First-principles data

MACE-MPA-0 (machine-learned potential) predicts that wurtzite HgTe (space group P63mc) (on the lattice of CdTe) has a Hill shear modulus of 12.94 GPa, a modulus of elasticity (Hill average) of 34.62 GPa, an elastic constant C<sub>11</sub> of 56.40 GPa, an elastic constant C<sub>12</sub> of 31.23 GPa, an elastic constant C<sub>13</sub> of 22.51 GPa and an elastic constant C<sub>33</sub> of 55.99 GPa. Measurements on unstrained HgTe (F-43m) find a shear modulus of 14.7 GPa and a Young's modulus of 39.4 GPa (290 K, Hill average from single-crystal stiffnesses).

PBE gives In<sub>2</sub>GaAlO<sub>6</sub> (space group No. 187) a Hill shear modulus of 79.43 GPa, a modulus of elasticity (Hill average) of 207.0 GPa, an elastic constant C<sub>11</sub> of 268.1 GPa, an elastic constant C<sub>12</sub> of 136.3 GPa and an elastic constant C<sub>13</sub> of 122.8 GPa.

MACE-MPA-0 (machine-learned potential) predicts that Cd4AgGaO6 (space group P2/m) has a Hill shear modulus of 23.28 GPa, a modulus of elasticity (Hill average) of 64.50 GPa, a ν<sub>H</sub> of 0.385, a longitudinal sound speed in the polycrystalline material of 4.041 km s⁻¹, an aggregate shear-wave velocity V<sub>S</sub> of 1.747 km s⁻¹ and a Debye characteristic temperature from elastic data of 249.1 K.

PBE gives zinc-blende GaSb (space group F-43m) a Hill shear modulus of 28.58 GPa, a modulus of elasticity (Hill average) of 70.99 GPa, an elastic constant C<sub>11</sub> of 72.89 GPa, an elastic constant C<sub>12</sub> of 32.32 GPa, an elastic constant C<sub>44</sub> of 35.96 GPa and a ν<sub>H</sub> of 0.242. Measurements on GaSb (F-43m) find a shear modulus of 34.2 GPa (isotropic average of measured elastic constants), a Young's modulus of 88 GPa (zincblende, isotropic polycrystal average), a C11 of 88.39 GPa (298 K, ultrasonic wave velocities), a C12 of 40.27 GPa (zinc blende, 300 K), a C44 of 43.16 GPa (298 K, ultrasonic wave velocities) and a Poisson's ratio of 0.31 (zincblende).

MACE-MPA-0 (machine-learned potential) gives La<sub>2</sub>PbSnO<sub>6</sub> (space group No. 148) a Hill shear modulus of 37.81 GPa, a modulus of elasticity (Hill average) of 98.59 GPa, an elastic constant C<sub>11</sub> of 172.3 GPa, an elastic constant C<sub>12</sub> of 93.18 GPa, an elastic constant C<sub>13</sub> of 39.99 GPa and an elastic constant C<sub>33</sub> of 106.5 GPa.

SevenNet-l3i5 (machine-learned potential) gives Sr2ZrNbO6 (space group P4/mmm) a Hill shear modulus of 69.79 GPa, a modulus of elasticity (Hill average) of 182.0 GPa, a ν<sub>H</sub> of 0.304, a longitudinal sound speed in the polycrystalline material of 6.824 km s⁻¹, an aggregate shear-wave velocity V<sub>S</sub> of 3.622 km s⁻¹ and a Debye characteristic temperature from elastic data of 497.5 K.

MACE-MPA-0 (machine-learned potential) gives In<sub>2</sub>RuFeO<sub>6</sub> (space group No. 146) a Hill shear modulus of 47.21 GPa, a modulus of elasticity (Hill average) of 127.6 GPa, an elastic constant C<sub>11</sub> of 229.5 GPa, an elastic constant C<sub>12</sub> of 134.8 GPa, an elastic constant C<sub>13</sub> of 105.8 GPa and an elastic constant C<sub>33</sub> of 165.4 GPa.

PET-OMat-S (machine-learned potential) predicts that SiC (space group No. 12) has a Hill shear modulus of 147.2 GPa, a modulus of elasticity (Hill average) of 348.8 GPa, a ν<sub>H</sub> of 0.185, a longitudinal sound speed in the polycrystalline material of 11.19 km s⁻¹, an aggregate shear-wave velocity V<sub>S</sub> of 6.954 km s⁻¹ and a Debye characteristic temperature from elastic data of 1028 K. In experiments on SiC (3C, F-43m), the Debye temperature is 1200 K (300 K). In experiments on SiC (P63mc), the transverse speed of sound is 7.64 km/s (ceramic, pressureless sintered Enhanced Hexoloy, residual porosity, density 3.156 g/cm3, ultrasonic). In experiments on SiC (phase not stated), the Poisson's ratio is 0.19 (ceramic, sintered) and the longitudinal speed of sound is 12200 m/s (ceramic, ultrasonic pulse-echo). In experiments on SiC (α, P63mc), the shear modulus is 177 GPa (ceramic, sintered) and the Young's modulus is 490 GPa (single crystal, whisker, tensile modulus along whisker axis).

MACE-MPA-0 (machine-learned potential) gives ScPt<sub>3</sub> (space group No. 221) (same cell size and shape as GdPt<sub>3</sub>) a Hill shear modulus of 58.48 GPa, a modulus of elasticity (Hill average) of 151.3 GPa, an elastic constant C<sub>11</sub> of 184.2 GPa, an elastic constant C<sub>12</sub> of 90.67 GPa, an elastic constant C<sub>44</sub> of 67.90 GPa and a ν<sub>H</sub> of 0.293.

PET-OMat-S (machine-learned potential) predicts that HgZnS<sub>2</sub> (space group No. 156) has a Hill shear modulus of 23.60 GPa, a modulus of elasticity (Hill average) of 62.31 GPa, an elastic constant C<sub>11</sub> of 84.36 GPa, an elastic constant C<sub>12</sub> of 42.31 GPa, an elastic constant C<sub>13</sub> of 39.29 GPa and an elastic constant C<sub>33</sub> of 112.9 GPa.

PET-OMAD-S (machine-learned potential) gives Ca<sub>6</sub>AuAl (space group No. 12) a Hill shear modulus of 12.57 GPa and a modulus of elasticity (Hill average) of 31.96 GPa.

PET-OMat-S (machine-learned potential) predicts that CuCoNi (space group No. 107) has a Hill shear modulus of 77.25 GPa, a modulus of elasticity (Hill average) of 202.0 GPa, an elastic constant C<sub>11</sub> of 306.9 GPa, an elastic constant C<sub>12</sub> of 79.32 GPa, an elastic constant C<sub>13</sub> of 143.4 GPa and an elastic constant C<sub>33</sub> of 228.9 GPa.

LDA gives SnSi<sub>11</sub> (space group No. 146) (same cell size and shape as GeSi<sub>11</sub>) a Hill shear modulus of 57.83 GPa, a modulus of elasticity (Hill average) of 146.6 GPa, an elastic constant C<sub>11</sub> of 192.9 GPa, an elastic constant C<sub>12</sub> of 66.47 GPa and an elastic constant C<sub>13</sub> of 50.81 GPa.

PET-OMAD-S (machine-learned potential) gives Sn<sub>3</sub>Si<sub>5</sub> (space group No. 160) a Hill shear modulus of 29.94 GPa, a modulus of elasticity (Hill average) of 77.57 GPa, an elastic constant C<sub>11</sub> of 109.3 GPa, an elastic constant C<sub>12</sub> of 43.13 GPa, an elastic constant C<sub>13</sub> of 35.94 GPa and an elastic constant C<sub>33</sub> of 120.0 GPa.

PET-OMat-S (machine-learned potential) gives TaMoO<sub>4</sub> (space group No. 113) (remark: doubtful: it relaxed to a cell whose proportions differ from the given one's by over 8%) a Hill shear modulus of 86.40 GPa, a modulus of elasticity (Hill average) of 227.2 GPa, an elastic constant C<sub>11</sub> of 261.4 GPa, an elastic constant C<sub>12</sub> of 183.9 GPa, an elastic constant C<sub>13</sub> of 146.9 GPa and an elastic constant C<sub>33</sub> of 368.1 GPa.

SevenNet-0 (machine-learned potential) gives In<sub>2</sub>GaAlS<sub>6</sub> (space group No. 146) a Hill shear modulus of 11.95 GPa, a modulus of elasticity (Hill average) of 33.75 GPa, an elastic constant C<sub>11</sub> of 110.2 GPa, an elastic constant C<sub>12</sub> of 74.73 GPa, an elastic constant C<sub>13</sub> of 36.34 GPa and an elastic constant C<sub>33</sub> of 81.80 GPa.

MACE-MPA-0 (machine-learned potential) gives SbGa<sub>2</sub>Al<sub>3</sub>N<sub>6</sub> (space group No. 8) a Hill shear modulus of 73.85 GPa and a modulus of elasticity (Hill average) of 189.1 GPa.

PET-OMat-S (machine-learned potential) gives Pb<sub>3</sub>CGe<sub>2</sub> (space group No. 156) a Hill shear modulus of 17.20 GPa, a modulus of elasticity (Hill average) of 45.39 GPa, an elastic constant C<sub>11</sub> of 63.25 GPa, an elastic constant C<sub>12</sub> of 31.54 GPa, an elastic constant C<sub>13</sub> of 27.33 GPa and an elastic constant C<sub>33</sub> of 79.89 GPa.

SevenNet-l3i5 (machine-learned potential) gives SrZrNi<sub>4</sub>P<sub>4</sub> (space group No. 12) a Hill shear modulus of 47.90 GPa and a modulus of elasticity (Hill average) of 127.6 GPa.

PET-OMat-S (machine-learned potential) gives normal spinel Mg<sub>2</sub>SnO<sub>4</sub> (space group No. 227) a Hill shear modulus of 80.50 GPa, a modulus of elasticity (Hill average) of 203.4 GPa, a ΔE relative to Imma of 26.57 meV atom⁻¹, a ν<sub>H</sub> of 0.264, a longitudinal sound speed in the polycrystalline material of 7.295 km s⁻¹ and an aggregate shear-wave velocity V<sub>S</sub> of 4.133 km s⁻¹. Experiment gives it a longitudinal speed of sound of 6.83 km/s (spinel, polycrystal) and a transverse speed of sound of 3.91 km/s (spinel, polycrystal).

PBE predicts that Cs<sub>2</sub>InScBr<sub>6</sub> (space group No. 225) has a Hill shear modulus of 5.71 GPa, a modulus of elasticity (Hill average) of 15.66 GPa, an elastic constant C<sub>11</sub> of 43.51 GPa, an elastic constant C<sub>12</sub> of 8.81 GPa and an elastic constant C<sub>44</sub> of 2.09 GPa.

SevenNet-0 (machine-learned potential) gives Cd<sub>2</sub>SeTe (space group No. 156) a Hill shear modulus of 9.21 GPa, a modulus of elasticity (Hill average) of 25.48 GPa, an elastic constant C<sub>11</sub> of 45.98 GPa, an elastic constant C<sub>12</sub> of 30.90 GPa, an elastic constant C<sub>13</sub> of 28.72 GPa and an elastic constant C<sub>33</sub> of 59.21 GPa.

SevenNet-0 (machine-learned potential) predicts that CuCrTe2 (space group P-4m2) has a Hill shear modulus of 11.09 GPa, a modulus of elasticity (Hill average) of 30.80 GPa, an elastic constant C<sub>11</sub> of 62.00 GPa, an elastic constant C<sub>12</sub> of 31.15 GPa, an elastic constant C<sub>13</sub> of 42.30 GPa and an elastic constant C<sub>33</sub> of 60.53 GPa.

MACE-MPA-0 (machine-learned potential) predicts that B2 NiAl has a Hill shear modulus of 70.02 GPa, a modulus of elasticity (Hill average) of 184.8 GPa, an elastic constant C<sub>11</sub> of 213.7 GPa, an elastic constant C<sub>12</sub> of 149.6 GPa, an elastic constant C<sub>44</sub> of 117.2 GPa and a ν<sub>H</sub> of 0.320. Experiment gives it a shear modulus of 76 GPa, a Young's modulus of 188 GPa (B2, polycrystal, 298 K, stoichiometric), a C11 of 204.6 GPa (single crystal), a C12 of 143.2 GPa (B2), a C44 of 112.1 GPa (single crystal) and a Poisson's ratio of 0.31 (CsCl type (B2)).